Computed values

* Hf4FeAl2O (P-3m1): r2SCAN meta-GGA (remark: doubtful) volume 16.7 Å³ per atom
* In3CuAl3Ge2 (P-62m): r2SCAN meta-GGA volume 19.2 Å³ per atom
* LiC2O2 (C2/m): BLYP+D3 volume 11.1 Å³ per atom
* IrSn (Pm-3m): HSE06 hybrid DFT volume 17.2 Å³ per atom; vs expt.: IrSn (P63/mmc): volume 19.05 Å³/atom (diffraction)
* Mo6Al7 (R-3m), -2% uniaxial strain along [0001]: r2SCAN+D3(BJ) volume 14.4 Å³ per atom
* BaSrZr2O6 (Amm2), +1% biaxial strain in the (100) plane: rigid-ion Morse (force field) (remark: doubtful) volume 14.8 Å³ per atom
* V2TaNbO8 (Cmm2), no spin: DFT (PBEsol) volume 10.6 Å³ per atom
* Ta2Co2GeSi (Pmc2_1): HSE06 hybrid DFT volume 13.3 Å³ per atom